DFT results

crystal & symmetry & system & method & remark & result & experiment \\
\hline
Pd3Co & P63/mmc & +1.5% biaxial strain in the (0001) plane, other dimensions held & mBEEF & - & calculated band gap 0.00 eV & - \\
In5AlP3Sb3 & Amm2 & uniaxial [010] strain of +2.4% & HSE06 hybrid DFT & - & calculated band gap 0.00 eV & - \\
CdGaAlSe3Te & P1 & - & r2SCAN meta-GGA & - & calculated direct band gap 2.120 eV & - \\
Ti5TaSb2 & P-4m2 & +2% [001] uniaxial strain, lateral dimensions fixed & r2SCAN meta-GGA & - & average nearest-neighbor distance ⟨d_NN⟩ 2.676 angstrom; shortest Ti nearest-neighbour distance 2.564 angstrom; distance from Ti to its farthest first-shell neighbor 3.373 angstrom & - \\
Li4HfS4 & I-42m & - & PET-OMAD-S (machine-learned potential) & - & volume per atom 21.2 A^3/atom & - \\
ordered HgS0.25Se0.5Te0.25 & P4mm & - & DFT-LDA & - & calculated band gap 0.00 eV & - \\
TiTa2Ge6 & C222 & - & PET-OMat-S (machine-learned potential) & without LO-TO splitting & top zone-centre optical mode 274 cm^-1 & - \\
ordered In0.6Al0.4P & C2/m & +2.4% biaxial strain parallel to (001) & DFT-LDA & - & near-Fermi-level density of states (DOS, window half-width ≈ 0.2 eV) 0.479 states/eV per atom & - \\
YbAu2 & P6/mmm & - & LAK & - & formation energy from the elements -0.92 eV per atom & - \\
Na2SiSe3 & Cmc21 & - & DFT (PBEsol) & - & volume per atom 27.5 A^3/atom & - \\
β-silicon carbide & - & - & PET-OMAD-S (machine-learned potential) & - & volume per atom 10.3 A^3/atom & volume 10.35 Å³/atom (diffraction) \\
sodium hydrogen selenide (NaHSe) & P4/nmm & - & HSE06+D3 & doubtful: two programs disagree under rev-vdW-DF2 & calculated band gap 3.41 eV & - \\